tetragonal ordered AlAs0.5Sb0.5 in P-4m2, +1% biaxial strain in the (001) plane by revPBE => hole conductivity effective mass (directional harmonic mean) 0.174 mₑ, strain energy 1.502 meV per atom, average in-plane normal stress (+ tensile, − compressive) 0.877 GPa
orthorhombic perovskite BaTiO3, +0.75% biaxial strain in the (010) plane by HSE06 => computed direct gap E_g,dir 3.809 eV [experiment: unstrained BaTiO3 (tetragonal, P4mm): smallest direct gap 3.05 eV (single crystal, 298 K, from k^2 extrapolation, optical absorption edge)]
trigonal Ga4TeSeS2 in P3m1, -3% biaxial strain in the (0001) plane, other dimensions held by PBE+D3(BJ) => softest optical mode frequency at q = 0 (negative if unstable) 23.92 cm-1
GeBi2Te4, freestanding sheet, -0.8% biaxial strain in its plane by optB88-vdW (remark: doubtful) => ionization energy 5.37 eV
InBNAs in P-6m2 by PBE+D3(BJ) (remark: without LO-TO splitting) => top zone-centre optical mode 730 cm-1
tetragonal K2CdF2Br2 in P4/mmm by rev-vdW-DF2 => electron band mass 0.41 mₑ
beta-GaSe in P63/mmc by r2SCAN+D3(BJ) => hole conductivity effective mass (directional harmonic mean) 0.278 mₑ [experiment: hole mass 0.2 m_e (hexagonal, along c)]
cubic V4CN3 in Pm-3m, -1.2% uniaxial strain along [001] by PET-OMat-S (machine-learned potential) => strain energy 2.241 meV per atom, uniaxial stress σ (positive in tension) -6.767 GPa
tetragonal ScNbC2 in P4/mmm by MACE-MPA-0 (machine-learned potential) => atomic volume 11.9 Å^3/atom
CsV2F7 in C2/c by PBE+U => atomic volume 16.5 Å^3/atom
trigonal Sn2SSe2Te in P3m1 by LDA (remark: doubtful: it includes the strain energy of another functional's geometry) => heat of formation -0.15 eV per atom
monoclinic W3Hf2Si10 in C2/m by PET-OMat-S (machine-learned potential) => bulk modulus B_0 172 GPa
tetragonal Ba2TiPbO6 in P4/mmm by HSE06 => computed direct gap E_g,dir 2.476 eV
orthorhombic HgZn3Se2Te2 in Pmm2 by PBEsol => d_max from Zn to its first coordination shell 2.611 Å
cubic SrCoO3, +1% biaxial strain in the (111) plane by PBEsol => unit-cell parameter a 3.800 Å, crystal density 5.889 g/cc, average nearest-neighbor distance ⟨d_NN⟩ 2.054 Å, shortest Co–X distance (X in the first shell) 1.900 Å, d_max from Co to its first coordination shell 1.900 Å, relative change in the (111) interplanar spacing -0.658 % [experiment: unstrained SrCoO3 (cubic perovskite, Pm-3m): a = 3.829 Å; unstrained SrCoO3 (perovskite, Pm-3m): density 5.605 g/cm³ (from unit-cell volume)]
gray tin (Sn) by GFN1-xTB (tight binding) => atomic volume 34.4 Å^3/atom [experiment: volume 34.19 Å³/atom (diffraction)]
C14 TiZn2 in P63/mmc, +1.5% biaxial strain in the (0001) plane by PBEsol => unit-cell parameter a 5.057 Å, length of lattice vector c 7.945 Å, crystal density 6.744 g/cc, average nearest-neighbor distance ⟨d_NN⟩ 2.597 Å, shortest Ti–X distance (X in the first shell) 2.886 Å, d_max from Ti to its first coordination shell 3.109 Å [experiment: unstrained TiZn2 (MgZn2 type (C14), P63/mmc): a = 5.064, c = 8.21 Å (X-ray diffraction)]
rhombohedral CoPt2NiSi2 in R3m, at 5 GPa by rev-vdW-DF2 => electronic density of states near the Fermi level (within about 0.2 eV) 0.332 states/eV per atom
cubic KNaSbNbO6 in F-43m, +3% biaxial strain in the (110) plane, other dimensions held by PBE (remark: doubtful) => electron band mass 0.33 mₑ
tetragonal RbAgO in I4/mmm, started as I4/mmm by HSE06@PBE => computed direct gap E_g,dir 2.980 eV
hexagonal Ca2Si in P6_3/mmc by PBEsol => crystal density 2.380 g/cc, average nearest-neighbor distance ⟨d_NN⟩ 3.068 Å, unit-cell parameter a 5.044 Å, length of lattice vector c 6.856 Å, mean bond length between the Si site and its 3 nearest neighbours 2.912 Å [experiment: Ca2Si (Pnma): density 2.12 g/cm³ (X-ray density)]
cubic TaPd3 in Pm-3m by rev-vdW-DF2 => electronic density of states near the Fermi level (within about 0.2 eV) 1.655 states/eV per atom, avg. Fermi velocity v_F 2.050 10⁵ m/s, VRH shear modulus G 56.81 GPa, modulus of elasticity (Hill average) 156.9 GPa, C11 296.7 GPa, C12 180.0 GPa
orthorhombic NiGe in Pnma by PBEsol => atomic volume 13.1 Å^3/atom [experiment: volume 13.40 Å³/atom (diffraction)]
orthorhombic FeCoF4 in Cmmm, -2.4% uniaxial strain along [010] by PBEsol+U => largest atomic spin magnetic moment 3.445 μB
trigonal Zr2MoN3 in P-3m1, +1% biaxial strain in the (0001) plane by PBEsol => relative change in the (0001) interplanar spacing -1.200 %
rhombohedral ordered Hf0.25Zr0.75O2 in R-3m by PBE => hole conductivity effective mass (directional harmonic mean) 0.709 mₑ
YCo3B2 in P6/mmm, +3% biaxial strain in the (0001) plane by PBE => electronic density of states near the Fermi level (within about 0.2 eV) 0.575 states/eV per atom, strain energy 18.04 meV per atom, average in-plane normal stress (+ tensile, − compressive) 8.454 GPa
NaCl-type LiBr by PBE => computed direct gap E_g,dir 4.915 eV [experiment: band gap 7.6 eV]
orthorhombic Sr2Cu2SiGe in Pmm2, +2% biaxial strain in the (001) plane by PET-MAD-S 1.6 (machine-learned potential) => atomic volume 23.6 Å^3/atom
rhombohedral AlBPSb in R3m by PBE => atomic volume 19.8 Å^3/atom
tetragonal LuYSn6 in P4/mmm by PBE => heat of formation -0.38 eV per atom
MgZn7S8 in P3m1, +3% biaxial strain in the (0001) plane by PBE => electron band mass 0.17 mₑ